{"compound": "L12 YPd3", "space_group": "Pm-3m, No. 221", "expt.": "volume 16.74 Å³/atom (diffraction)", "method": "BEEF-vdW", "atomic volume [Å³ per atom]": 18.0}
{"compound": "Bi2O2Se", "space_group": "I4/mmm, No. 139", "expt.": "a = 3.88, c = 12.16 Å (tetragonal layered)", "method": "optB86b-vdW", "unit-cell edge length a [Å]": 3.902, "lattice parameter c [Å]": 12.261}
{"compound": "Cr3Ir", "space_group": "Pm-3n", "method": "rev-vdW-DF2", "remark": "in its own antiferromagnetic order", "total magnetic moment per atom [μB per atom]": 0.00}
{"compound": "half-Heusler ZrNiSn", "space_group": "F-43m, No. 216", "method": "r2SCAN0", "enthalpy of formation [eV atom⁻¹]": -0.79}